Simulation summary

Experimentally, Fe (Fm-3m) has a volume of 11.58 Å³/atom (diffraction). We ran PBEsol on Fe (Fm3̄m) and found that its volume per atom is 9.9 Å³ per atom.